Simulation summary

Calculations on ZrTi$_2$Ru in No. 123 with r²SCAN yield an a-axis lattice constant of 3.103 Å, a length of lattice vector c of 7.105 Å, a mass density of 6.990 g/cm³ and an average distance from each atom to its closest neighbor of 2.743 Å.

With r²SCAN, we obtain for HfNbF$_6$ in No. 225 (remark: doubtful: a missing or small moment may come from starting with too little spin, or none) an a-axis lattice constant of 8.307 Å, a mass density of 4.465 g/cm³ and an average distance from each atom to its closest neighbor of 2.037 Å.

With r²SCAN, we obtain for wurtzite-derived Zn$_3$MoN$_4$ an a-axis lattice constant of 6.499 Å, a lattice parameter b of 5.622 Å, a length of lattice vector c of 5.296 Å, a mass density of 5.974 g/cm³, an average distance from each atom to its closest neighbor of 1.922 Å and a shortest Mo–neighbor distance in the first coordination shell of 1.852 Å. In experiments on it, a = 6.549, b = 5.673, c = 5.311 Å (295 K, diffraction, on the paper's own axes).

With GGA-PBEsol, we obtain for YNbSi in No. 129 an a-axis lattice constant of 3.963 Å, a length of lattice vector c of 7.705 Å, a mass density of 5.761 g/cm³ and an average distance from each atom to its closest neighbor of 2.785 Å.

With r²SCAN, we obtain for L12 TiNi$_3$ an a-axis lattice constant of 3.572 Å, a mass density of 8.160 g/cm³, an average distance from each atom to its closest neighbor of 2.526 Å and a mean bond length at the Ni site for 12-fold coordination of 2.526 Å.

With r²SCAN, we obtain for hafnium zirconate in No. 65 an a-axis lattice constant of 6.842 Å, a lattice parameter b of 6.858 Å, a length of lattice vector c of 3.233 Å, a mass density of 7.307 g/cm³, an average distance from each atom to its closest neighbor of 2.085 Å and a shortest Hf–neighbor distance in the first coordination shell of 2.077 Å.

Calculations on In$_3$AlO$_6$ in No. 187 (under uniaxial strain of -0.8% in the [11-20] direction) with HSE yield an a-axis lattice constant of 3.416 Å, a length of lattice vector c of 12.11 Å, a mass density of 6.381 g/cm³, an average distance from each atom to its closest neighbor of 2.018 Å, a shortest Al–neighbor distance in the first coordination shell of 1.836 Å and a largest Al–ligand distance in the first coordination shell of 1.978 Å.

With r²SCAN, we obtain for Fe$_7$Ga in No. 139 ((110)-plane biaxial strain: +3%) an a-axis lattice constant of 4.051 Å, a length of lattice vector c of 11.86 Å, a mass density of 7.879 g/cm³, an average distance from each atom to its closest neighbor of 2.500 Å, a shortest Fe–neighbor distance in the first coordination shell of 2.489 Å and a largest Fe–ligand distance in the first coordination shell of 3.036 Å.

With HSE06+D3, we obtain for GaBNAs in No. 187 ((0001)-plane biaxial strain: -2%) an a-axis lattice constant of 3.202 Å, a length of lattice vector c of 7.196 Å, a mass density of 4.404 g/cm³, an average distance from each atom to its closest neighbor of 1.849 Å, a shortest B–neighbor distance in the first coordination shell of 1.849 Å and a largest B–ligand distance in the first coordination shell of 1.849 Å.

With r²SCAN, we obtain for NaAlPH in No. 186 an a-axis lattice constant of 3.858 Å, a length of lattice vector c of 10.75 Å, a mass density of 1.964 g/cm³, an average distance from each atom to its closest neighbor of 2.020 Å, a shortest P–neighbor distance in the first coordination shell of 2.358 Å and a largest P–ligand distance in the first coordination shell of 2.358 Å.

With r²SCAN, we obtain for SrPtAgGe$_2$ in No. 22 an a-axis lattice constant of 6.295 Å, a lattice parameter b of 6.321 Å, a length of lattice vector c of 10.34 Å, a mass density of 8.652 g/cm³, an average distance from each atom to its closest neighbor of 2.740 Å and a mean bond length at the Pt site for 4-fold coordination of 2.581 Å.

Calculations on Zr$_2$S$_3$Te in No. 156 ((0001)-plane biaxial strain: -0.5%) with r²SCAN+rVV10 yield an a-axis lattice constant of 3.726 Å, a length of lattice vector c of 12.29 Å, a mass density of 4.566 g/cm³, an average distance from each atom to its closest neighbor of 2.618 Å, a shortest S–neighbor distance in the first coordination shell of 2.534 Å and a largest S–ligand distance in the first coordination shell of 2.581 Å.

Calculations on dilithium oxide in No. 136 with GGA-PBEsol yield an a-axis lattice constant of 4.288 Å, a length of lattice vector c of 3.065 Å, a mass density of 1.760 g/cm³, an average distance from each atom to its closest neighbor of 1.890 Å, a shortest O–neighbor distance in the first coordination shell of 1.890 Å and a largest O–ligand distance in the first coordination shell of 1.911 Å. Measurements on Li2O (CaF2 type, Fm-3m) find a density of 2.013 g/cm³.

With r²SCAN, we obtain for CaMg$_2$P$_2$O$_8$ in No. 147 an a-axis lattice constant of 5.152 Å, a length of lattice vector c of 7.575 Å, a mass density of 2.657 g/cm³ and an average distance from each atom to its closest neighbor of 1.654 Å.

With r²SCAN, we obtain for GeSiC in No. 156 (at p = 6 GPa) an a-axis lattice constant of 3.286 Å, a length of lattice vector c of 8.607 Å, a mass density of 4.651 g/cm³, an average distance from each atom to its closest neighbor of 1.941 Å, a shortest Si–neighbor distance in the first coordination shell of 1.879 Å and a largest Si–ligand distance in the first coordination shell of 1.974 Å.

With r²SCAN, we obtain for MgZnO$_2$ in No. 160 an a-axis lattice constant of 3.229 Å, a length of lattice vector c of 15.72 Å, a mass density of 4.271 g/cm³, an average distance from each atom to its closest neighbor of 1.967 Å, a shortest O–neighbor distance in the first coordination shell of 1.962 Å and a largest O–ligand distance in the first coordination shell of 1.986 Å.

With r²SCAN, we obtain for BaAgZn$_2$Ga in No. 44 an a-axis lattice constant of 4.680 Å, a lattice parameter b of 4.749 Å, a length of lattice vector c of 10.17 Å, a mass density of 6.549 g/cm³ and an average distance from each atom to its closest neighbor of 2.785 Å.

Calculations on PtNiGeSi in No. 25 (at p = 5 GPa) with r²SCAN yield an a-axis lattice constant of 3.328 Å, a lattice parameter b of 3.354 Å, a length of lattice vector c of 4.832 Å, a mass density of 10.92 g/cm³, an average distance from each atom to its closest neighbor of 2.336 Å and a shortest Pt–neighbor distance in the first coordination shell of 2.350 Å.

With r²SCAN, we obtain for chalcopyrite copper indium selenide in No. 122 ((110)-plane biaxial strain: +2.4%) an a-axis lattice constant of 5.818 Å, a length of lattice vector c of 11.95 Å, a mass density of 5.526 g/cm³, an average distance from each atom to its closest neighbor of 2.492 Å, a shortest In–neighbor distance in the first coordination shell of 2.634 Å and a largest In–ligand distance in the first coordination shell of 2.651 Å. Measurements on unstrained CuInSe2 (chalcopyrite, I-42d) find a density of 5.77 g/cm³. Measurements on unstrained CuInSe2 (I-42d) find a = 5.794, c = 11.554 Å (diffraction).

With r²SCAN, we obtain for iron diboride in No. 62 (at p = 10 GPa) an a-axis lattice constant of 4.741 Å, a lattice parameter b of 4.738 Å, a length of lattice vector c of 3.673 Å, a mass density of 6.236 g/cm³, an average distance from each atom to its closest neighbor of 1.813 Å and a shortest B–neighbor distance in the first coordination shell of 1.720 Å.

Calculations on Ba$_2$SrO$_3$ in No. 71 (under uniaxial strain of -3% in the [010] direction) with r²SCAN yield an a-axis lattice constant of 3.841 Å, a lattice parameter b of 5.255 Å, a length of lattice vector c of 11.66 Å, a mass density of 5.788 g/cm³, an average distance from each atom to its closest neighbor of 2.625 Å and a shortest Ba–neighbor distance in the first coordination shell of 2.632 Å.

With r²SCAN, we obtain for InGa$_3$P$_3$Sb in No. 156 an a-axis lattice constant of 4.045 Å, a length of lattice vector c of 13.37 Å, a mass density of 4.722 g/cm³, an average distance from each atom to its closest neighbor of 2.428 Å, a shortest Ga–neighbor distance in the first coordination shell of 2.346 Å and a largest Ga–ligand distance in the first coordination shell of 2.652 Å.

With r²SCAN, we obtain for In$_4$PSb$_3$ in No. 156 an a-axis lattice constant of 4.511 Å, a length of lattice vector c of 14.87 Å, a mass density of 5.421 g/cm³ and an average distance from each atom to its closest neighbor of 2.730 Å.

With r²SCAN, we obtain for Ta2NbWRu2 in #65 (-3% uniaxial deformation along [001]) an a-axis lattice constant of 4.515 Å, a lattice parameter b of 13.67 Å, a length of lattice vector c of 3.091 Å, a mass density of 14.64 g/cm³, an average distance from each atom to its closest neighbor of 2.728 Å and a shortest Ru–neighbor distance in the first coordination shell of 2.725 Å.